Calculated properties

Al3P2As (P3m1) was studied in DFT-PBEsol, where its ΔHf equals -0.53 eV atom⁻¹.
Within r²SCAN+D3(BJ), MoReS2Se2 (P-6m2) (+0.5% biaxial strain in the (0001) plane) is found to have a DOS near EF (about ±0.2 eV) of 0.515 states/eV per atom, a strain-induced change in total energy of 0.440 meV/atom and an average in-plane stress (tensile positive) of 0.756 GPa.
Within revPBE+D3(BJ), ordered GaSe0.75S0.25 (P3m1) is found to have a theoretical bandgap of 1.02 eV.
Within r²SCAN+rVV10, zinc-blende scandium mononitride (F-43m) is found to have a bulk modulus K of 151 GPa. Experimentally, ScN (Fm-3m) has a bulk modulus of 221 GPa (powder, synchrotron XRD in a diamond anvil cell to 53.9 GPa).
Within DFT-PBEsol, TiNbSi4 (F222) (+0.75% uniaxial strain along [001]) is found to have an a-axis length of 4.774 Å, a b of 8.249 Å, a length of lattice vector c of 8.632 Å, a density ρ of 4.946 g/cc, an avg. NN distance rNN of 2.545 Å and a minimum distance from Nb to its nearest neighbors of 2.585 Å.
WCo2 (I4/mmm) was studied in DFT-PBEsol, where its theoretical bandgap equals 0.00 eV.
Within DFT-PBEsol, IrS2 (iridium(IV) sulfide) (Pnnm) is found to have a mean atomic volume of 16.3 Å³/atom. In experiments on IrS2 (Pnma), the volume is 16.54 Å³/atom (diffraction).
Heusler MnCo2Ga (Fm-3m) was studied in DFT-r2SCAN, where its mean atomic volume equals 11.4 Å³/atom.
RuFe3Sn4 (R3) was studied in TPSS (remark: doubtful: it includes the strain energy of another functional's geometry), where its ΔHf equals 0.07 eV atom⁻¹.
Within GW (G₀W₀@PBE), AlBN2 (Pmma) is found to have a theoretical bandgap of 3.67 eV.
Within DFT-PBE, Fe7PtPd6 (P4/mmm) is found to have a DOS near EF (about ±0.4 eV) of 0.718 states/eV per atom, a spin polarization ratio near the Fermi energy of -57.15 % and a largest local magnetic moment (spin contribution) of 2.892 Bohr magnetons.
HfZr2N3 (P-6m2) (+1% biaxial strain in the (0001) plane) was studied in RPBE, where its DOS near EF (about ±0.4 eV) equals 0.243 states/eV per atom.
Within MACE-MPA-0 (machine-learned potential), Sr2TiSnO6 (P4/mbm) is found to have a mean atomic volume of 12.9 Å³/atom.
cubic gallium antimonide was studied in DFT-PBE, where its a-axis length equals 6.215 Å, its density ρ equals 5.299 g/cc and its avg. NN distance rNN equals 2.691 Å. Experiment gives GaSb (F-43m) a = 6.09 Å (single crystal, 300 K) and a density of 5.62 g/cm³ (298 K).
Zr2Si3C5 (R3m) was studied in DFT-PBE (remark: without LO-TO splitting), where its highest phonon wavenumber at q = 0 (without LO–TO splitting) equals 827 cm-1.
KScHf2O6 (Amm2) was studied in DFT-PBEsol (remark: doubtful: it includes the strain energy of another functional's geometry), where its ΔHf equals -3.25 eV atom⁻¹.